Al3Cu4GaSe2Te6 (P1) / PBEsol+D3(BJ) (remark: doubtful: it includes the strain energy of another functional's geometry) / mixing energy relative to Cu2Ga2SeTe3 and Cu2Al2SeTe3 in the Cm structure -0.951 meV per atom
Se3Ti2 (P21/m), neutral Ti-site vacancy (V_Ti) (site 2 of 2), 30-atom cell, Se-rich / GGA-PBEsol / defect formation enthalpy ΔH_f -0.47 eV
N2RbV (Fd-3m) / DSH / computed widest band gap in the vicinity of the Fermi level 1.500 eV / computed E_gap (HOMO-LUMO) 1.500 eV
(100) AlO6TaZr surface (P42nm), 4.7 Å film / GGA-PBEsol / ionization energy 7.63 eV
Sr2LaRh (R3m) / GGA-PBEsol / computed band gap E_g 0.00 eV
GaNb4Sb2 (I4/mcm) / r²SCAN / E_form -0.40 eV/atom
AlAsIn2Sb2 (Pm), neutral Al on the As site (Al_As) (next to 2 Al and 2 In), 24-atom cell, from the pure elements / HSE (remark: doubtful: it includes the strain energy of another functional's geometry) / defect formation enthalpy ΔH_f 2.62 eV
AgAl2CuSe4 (I-42m), Zn incorporated on the Al sublattice (Zn_Al), 10% Zn / r²SCAN / unit cell dimension a 5.602 Å / c 11.75 Å / average nearest-neighbor distance at the 4-coordinate dopant site 2.466 Å / atomic volume change ΔΩ/Ω_0 0.075 %
SnHgS2 (P-3m1), Pb substituting for Sn, 1 in 9 / r²SCAN+SOC (remark: doubtful: it includes the strain energy of another functional's geometry) / energy of substitution 1.41 eV
InSnTe (R-3m), 2D sheet, 2 layers / HSEsol / computed band gap E_g 0.63 eV
Mo7Nb9 (Pm-3m), Zr incorporated on the Nb sublattice (Zr_Nb) (next to 8 Nb), 1 in 18 / GGA-PBEsol / energy of substitution 0.46 eV
C6Hf2Nb7 (P1) / HSE03 / computed band gap E_g 0.00 eV
AgCu6Ir (P4/mmm) / r²SCAN / unit cell dimension a 3.702 Å / c 7.345 Å
(010) Mo2N3 surface (Cm), 4.3 Å film / r²SCAN / specific surface energy 2.49 J/m^2
(001) CoSi2Ti3 surface (Pnnm), 11.2 Å film / GGA-PBEsol / DOS near E_F (about ±0.2 eV) 1.020 states/eV per atom
(11-20) Co3NiRh2 surface (P3m1), 6.4 Å film / GGA-PBEsol / work function 4.59 eV
As2Cu3Fr3 (R-3m), C incorporated on the As sublattice (C_As), 1 in 8 / DFT-LDA (remark: doubtful: it includes the strain energy of another functional's geometry) / energy of substitution 3.52 eV
Al4S5Se (Cm) / HSE06+D3(BJ) / mean atomic volume 19.2 Å3/atom
Al6As6BiGaInSb (Cm) / HSE (remark: doubtful: it includes the strain energy of another functional's geometry) / mixing energy relative to In2Al6As6BiSb and Ga2Al6As6BiSb in the Cm structure -0.986 meV per atom
ZrNbSb (Pnma) / r²SCAN / unit cell dimension a 7.374 Å / lattice parameter b 3.810 Å / c 8.955 Å
LaSiZn (I41md) / r²SCAN+SOC (remark: doubtful: it includes the strain energy of another functional's geometry) / E_form -0.71 eV/atom
BiGeSbTe4 (Pm), 2D sheet, 2 layers / r²SCAN+rVV10 / cleavage energy E_cl 0.33 J/m^2
α-sodium monouranate / HSE / mean atomic volume 14.0 Å3/atom; vs expt.: Na2UO4 (Pccn): volume 14.49 Å³/atom (diffraction)
BaRuO4 (P21/c) / HLE16 (remark: doubtful) / computed widest band gap in the vicinity of the Fermi level 1.254 eV
RuNi2Al3 (P-3m1), neutral Al-on-Ru antisite, 36-atom cell / MS-PBEl / DOS near E_F (about ±0.4 eV) 0.453 states/eV per atom
AlB2 (aluminum diboride) (P6/mmm), Cu incorporated on the Al sublattice (Cu_Al), 1 in 8 / GGA-PBEsol / energy of substitution 0.64 eV
(10-11) As2Mg2Sr surface (P-3m1), 6.8 Å film / rSCAN / ionization energy 4.10 eV
AsCuGeS (R3m), Si incorporated on the Ge sublattice (Si_Ge), 1 in 13 / PET-OMAD-S (machine-learned potential) / energy of substitution -0.33 eV
(100) As2Ni2U surface (P4/nmm), 4.1 Å film / BEEF-vdW / net spin moment 0.41 Bohr magnetons per atom
Cd2Cs3O8Ti2Tl (P-4) / GGA-PBEsol / electron effective mass m* 0.69 m_0
stannite Cu2ZnSiTe4 (I-42m), Ti substituting for Zn, 1 in 5 / MACE-MPA-0+D3(BJ) (machine-learned potential) / energy of substitution 0.41 eV
Ba2O6SrW (C2/m) / r²SCAN / E_form -3.00 eV/atom